formula & space group & case & method & remark & result & expt. \\
\hline
cadmium sulphide & R3m & uniaxially strained by +3% along [1$\bar{1}$00] & r2SCAN & - & volume 25.7 Å³ per atom & unstrained CdS (F-43m): volume = 24.81 Å³/atom (diffraction) \\
Ni$_{4}$AuIn & C2/m & under 7.5 GPa pressure & r2SCAN & - & volume 12.6 Å³ per atom & - \\
Si$_{5}$C$_{3}$ & P$\bar{4}$m2 & under 3 GPa pressure & vdW-DF-C09 & - & volume 11.9 Å³ per atom & - \\
Mn$_{3}$WO$_{6}$ & R$\bar{3}$ & - & r2SCAN & not the ground state & formation energy -2.15 eV per atom & - \\